Simulation summary

α-Sm (space group R-3m, #166)
functional: OFR2
longitudinal speed of sound: 2.99 km/s
transverse speed of sound: 1.75 km/s
Debye temperature: 179 K
experimental value: longitudinal speed of sound = 2.875 km/s (293 K), transverse speed of sound = 1.64 km/s, Debye temperature = 169 K (α, 0 K, from elastic constants)

ZrSiS (space group P4/nmm)
functional: revPBE+D3
longitudinal speed of sound: 7.42 km/s
transverse speed of sound: 4.50 km/s
Debye temperature: 582 K

Ga4 Mn1 (space group Im-3m, #229)
functional: vdW-DF3-opt2
longitudinal speed of sound: 5.29 km/s
transverse speed of sound: 3.20 km/s
Debye temperature: 407 K
experimental value: Debye temperature = 389 K (cubic PtHg4 type, calorimetric, relaxation calorimetry)

tetragonal AgGaS2
functional: r2SCAN meta-GGA
longitudinal speed of sound: 4.52 km/s
transverse speed of sound: 2.08 km/s
Debye temperature: 249 K
experimental value: Debye temperature = 255 K